First-principles data

ordered As2Se1.5Te1.5 (Cm), ε_biax = -1% in the (100) plane by evGW@r²SCAN -> theoretical min. direct gap 0.807 eV
AgGaGeSe4 (I-4), +2.4% uniaxial deformation along [100], cell otherwise fixed by r2SCAN meta-GGA -> theoretical min. direct gap 1.625 eV [experimental value: unstrained Ag0.5Ga0.5Ge0.5Se2 (alloy, I-42d): band gap = 2.01 eV (UV-Vis diffuse reflectance)]
Nb2S (P4/nmm) by r²SCAN+D3(BJ) -> volume 16.9 Å^3/atom
WRh (P4/nmm) by PET-OMAD-S (machine-learned potential) -> incompressibility 289 GPa
HIrS2 (P3m1) by DFT (PBEsol) -> static dielectric constant κ 10.9
BaGa (Cmcm) by HSE06 hybrid DFT -> theoretical band gap Eg 0.00 eV
CoPd3Ni4 (P4/mmm) by MACE-MPA-0 (machine-learned potential) -> volume 12.7 Å^3/atom
V2B3 (Cmcm), (001) plane strained biaxially by +2%, remaining dimensions unchanged by DFT (PBEsol) -> N(E) within ~0.2 eV of EF 0.409 states/eV per atom, strain energy per atom 14.39 meV atom⁻¹, ⟨σ∥⟩ (tension positive) 13.46 GPa
W2InGaO8 (Imm2), external pressure of 3 GPa by AM05 -> N(E) within ~0.4 eV of EF 0.442 states/eV per atom
ordered Sn0.5Si2.5P4 (Pm) by r²SCAN+SOC (remark: doubtful: the cells may differ in a second way, such as a distortion that only some of them made, so their differences needn't come from the stated change) -> theoretical min. direct gap 0.230 eV
YAu2In2 (I4/mmm) by DFT (PBEsol) -> N(E) within ~0.2 eV of EF 0.469 states/eV per atom, ħω_p (directional average) 5.741 eV, ωp (basal plane) 6.239 eV, unscreened plasma frequency along c 4.584 eV, orientation-averaged ρλ product 12.67 10⁻¹⁶ Ω m², basal-plane ρλ 10.81 10⁻¹⁶ Ω m²
Cu2SiTe3 (Cmc21) by r2SCAN meta-GGA -> formation energy per atom -0.10 eV/atom
Zn4SSe2Te (I-42m) by DFT (PBEsol) -> C13 51.95 GPa, C33 87.37 GPa, C44 39.86 GPa, Poisson's ratio (Hill) 0.304, speed of sound (longitudinal, polycrystalline) 4.398 km s⁻¹, S-wave velocity of the polycrystalline material 2.335 km s⁻¹
NbPtCu4 (F-43m) by AM05 -> N(E) within ~0.2 eV of EF 0.594 states/eV per atom
HfCo2Cu (P4/mmm) by r²SCAN+SOC -> net magnetic moment μ 0.22 Bohr magnetons per atom
HfSn4S6Se4 (P3m1), ε_biax = -0.75% in the (0001) plane by PET-OMat-S+D3(BJ) (machine-learned potential) -> volume 23.3 Å^3/atom